PBE+D3 predicts that delta-AuSn has a formation energy of -0.14 eV/atom. As measured, it has a formation enthalpy of -30.5 kJ/mol (at 273 K, by metal solution calorimetry).
DFT-PBE predicts that cubic BaZrPt4 (space group F-43m, No. 216) (remark: doubtful) has a density of states within about 0.2 eV of the Fermi level of 0.421 states/eV per atom.
SevenNet-0 (machine-learned potential) predicts that SnGeO2 (space group P4/nmm) (remark: doubtful: it includes the strain energy of another functional's geometry) has a formation energy of -1.20 eV/atom.
DFT-r2SCAN gives Li2BiSbS4 (space group Pmma) (at 1 GPa) a computed band gap of 0.00 eV.